Calculated properties

According to rSCAN, tetragonal Co6 Ta1 Ti1 in I4mm has a calculated band gap of 0.0 eV.
According to r2SCAN meta-GGA, tetragonal Pb1 Sn2 Te4 Zn1 in P4mm (at 8 GPa) has a calculated band gap of 0.0 eV.
At the HSE12 level, monoclinic Pt1 Se6 Sn1 V1 in Cm (spins alternating (110) planes) shows a calculated band gap of 0.0 eV.
According to SCAN0, triclinic Pd1 S6 Zr2 in P-1 has a calculated band gap of 2.4 eV.
Experimentally, unstrained TeO2 (α, P41212) has an optical gap of 3.75 eV. At the DD-r2SCANH level, α-TeO2 (+2% uniaxial strain along [001], other dimensions held) shows a calculated band gap of 4.8 eV.
At the MN12-SX level, monoclinic C5H3Cl2HgI2N in C2/c shows a calculated band gap of 3.2 eV.
According to HSE06 hybrid DFT, monoclinic O1 Te5 Y4 in C2/m has a calculated band gap of 0.3 eV.
In experiments on La3Au3Sb4 (I-43d), the band gap is 0.15 eV (polycrystal, optical reflectivity). According to GW (G0W0 from HSE06), La3Au3Sb4 in I-43d has a calculated band gap of 1.1 eV.
Measurements on MoO3 (orthorhombic alpha-MoO3, Pnma) find a band gap of 3.2 eV. According to r2SCAN+rVV10, MoO3-II has a calculated band gap of 2.3 eV.
When unstrained Si (Si24, orthorhombic, Cmcm) is measured, the band gap is 1.3 eV (direct, approximate value). At the GFN1-xTB (tight binding) level, open-framework Si (Si24) (+1.6% uniaxial strain along [001]) shows a calculated band gap of 0.5 eV.
In experiments on Hf1 S3 (ZrSe3 type, P21/m), the optical gap is 1.95 eV (diffuse reflectance spectroscopy). At the HSE06+D3(BJ) level, orthorhombic Hf1 S3 in Cmcm shows a calculated band gap of 1.8 eV.
At the DFT-LDA level, tetragonal Au1 Mo1 Zr2 in P4/mmm shows a calculated band gap of 0.0 eV.
At the DFT (PBEsol) level, tetragonal Cu1 Ga1 Hg1 Ir1 in I-4m2 shows a calculated band gap of 0.0 eV.
According to HSE06 hybrid DFT, tetragonal Hf4 Ru5 Zn1 in P4/mmm (at 15 GPa) has a calculated band gap of 0.0 eV.
In the lab, BeSe (F-43m) shows a band gap of 4.2 eV. At the DD-PBE0 level, B3 BeSe shows a calculated band gap of 3.6 eV.
According to HSE06 hybrid DFT, orthorhombic Ba2 Lu2 S5 in Ima2 has a calculated band gap of 2.9 eV.